Computed values

Calculations on Heusler MnNi<sub>2</sub>Sn in Fm-3m (biaxially strained by +1.6% in the (111) plane) with LDA yield a cell volume per atom of 13.1 Å³ per atom. Measurements on unstrained MnNi2Sn (Fm-3m) find a volume of 13.91 Å³/atom (diffraction). With LDA, we obtain for tetragonal Al<sub>2</sub>GaInSb<sub>4</sub> in P-4m2 a lowest optical-branch frequency at the BZ center (negative for an imaginary mode) of 41.22 cm^-1. Calculations on orthorhombic tin(II) oxide in Cmc2<sub>1</sub> with HSE06@PBE yield a calculated direct band gap of 2.291 eV. Experiment gives SnO (P4/nmm) a smallest direct gap of 2.27 eV. With PBE, we obtain for monoclinic BrCd<sub>2</sub>ClMg<sub>2</sub>P<sub>2</sub> in C2 (+0.5% [010] uniaxial strain) a calculated band gap of 1.72 eV.